Calculated properties

[optB88-vdW] InS, 2D sheet, biaxially strained in plane by +2.4%: electron affinity (EA) = 5.21 eV
[rVV10] LuSiGeNbO8 (I-4m2), at 2 GPa: V/N = 11.6 A^3/atom
[LDA] HfSnSi2O8 (I-4m2): effective mass of electrons = 0.45 mₑ
[LDA] delafossite LaCuO2 (R-3m): V/N = 17.5 A^3/atom; vs experimental value: volume = 18.10 Å³/atom (diffraction)
[BLYP] SrLa2TiO6 (R32): E_f = -3.23 eV atom⁻¹
[PBE+U] CrSn9O20 (C2/m): maximum site-projected spin moment = 2.230 μB
[GGA-PBEsol] TiSiO4 (Cmcm): V/N = 10.9 A^3/atom
[AM05] MgS (Fm-3m), using the MgSe cell parameters (remark: doubtful): mh* (harmonic average over directions) = 0.464 mₑ
[GW (G0W0 from PBE)] cubic HfO2: calculated electronic band gap = 5.30 eV; vs experimental value: HfO2 (amorphous): band gap = 5.7 eV (electron energy loss spectroscopy)
[LDA] Cd2SnGeAs4 (Aem2): V/N = 25.9 A^3/atom
[GGA-PBE] BaMnSb2 (I4/mmm) (remark: not the ground state): a = 4.488 Å, length of lattice vector c = 24.55 Å, theoretical density = 5.854 g/cm³, mean nearest-neighbour (NN) spacing = 3.065 Å; vs experimental value: a = 4.53, c = 24.34 Å (diffraction)
[PET-OMat-S (machine-learned potential)] PbSiC2 (P3m1), P3m1 configuration, 12% heteroatomic pairs: V/N = 14.5 A^3/atom
[rSCAN] LuAlO3 (R3c), +1.6% biaxial strain in the (0001) plane: calculated direct band gap = 5.683 eV
[MACE-MPA-0 (machine-learned potential)] BaSrZr2O6 (Amm2), biaxially strained by -1% in the (001) plane: V/N = 14.9 A^3/atom
[PET-OMAD-S (machine-learned potential)] HfZrN2 (P3m1): arithmetic mean of the Voigt and Reuss shear moduli = 148.6 GPa, VRH Young's modulus = 368.3 GPa, maximum zone-centre phonon frequency ω_max of the modelled cell = 635.0 1/cm, total energy with respect to the P-6m2 configuration with 25% unlike-atom pairs = 0.042 meV per atom, Poisson's ratio (Voigt–Reuss–Hill average) = 0.239, longitudinal sound speed in the polycrystalline material = 6.361 km/s
[PBE+D3(BJ)] CdZnSe2 (P3m1), pressurized to 6 GPa: V/N = 23.2 A^3/atom